{"formula": "C₁₈H₁₂ClN₃O₃", "sg": "P1̄", "case": "at 8 GPa", "xc": "r²SCAN+D3(BJ)", "calculated smallest direct gap [eV]": 2.175}
{"formula": "indium fluoride (In₂F₃)", "sg": "C2/m", "case": "-0.75% biaxial strain in the (001) plane", "xc": "HSE06", "calculated smallest direct gap [eV]": 2.826, "energy relative to the unstrained cell [meV/atom]": 0.555, "mean in-plane stress, positive in tension [GPa]": -0.459}
{"formula": "phenanthrene (C₁₄H₁₀)", "case": "at 4 GPa", "xc": "r²SCANh", "calculated smallest direct gap [eV]": 3.192}
{"formula": "Nb₂Co₂GaBi intermetallic", "sg": "I4̄2d", "xc": "HSE06", "calculated smallest direct gap [eV]": 1.328}
{"formula": "Pb2AlNbO6", "sg": "Fm-3m", "xc": "rSCAN", "calculated smallest direct gap [eV]": 3.151}
{"formula": "C₁₁H₁₅CuCl₂N₂O₂", "sg": "P1", "case": "at 4 GPa", "xc": "HSE06+D3(BJ)", "calculated smallest direct gap [eV]": 1.533}
{"formula": "sodium gallium iodide (Na₃GaI₄)", "sg": "I4/mmm", "case": "-1.5% uniaxial strain along [110]", "xc": "MS2", "calculated smallest direct gap [eV]": 2.261}
{"formula": "C₄H₄N₈", "sg": "P2₁/c", "xc": "HSE06+D3(BJ)", "calculated smallest direct gap [eV]": 3.392}
{"formula": "NaSbS2", "sg": "C2/m", "case": "+3% biaxial strain in the (001) plane", "xc": "r2SCAN", "calculated smallest direct gap [eV]": 0.607, "expt.": "NaSbS2 (alloy, Fm-3m): smallest direct gap = 2.0 eV (film, optical absorption)"}
{"formula": "C18H8N4O2", "sg": "C2/m", "case": "-2% uniaxial strain along [100]", "xc": "r²SCAN+D3(BJ)-ATM", "calculated smallest direct gap [eV]": 1.799}
{"formula": "PS2", "sg": "P42nm", "xc": "TASK", "calculated smallest direct gap [eV]": 0.979}
{"formula": "C₅H₈Te₃", "sg": "C2/c", "case": "at 6 GPa", "xc": "GW (G0W0@r²SCAN)", "calculated smallest direct gap [eV]": 0.908}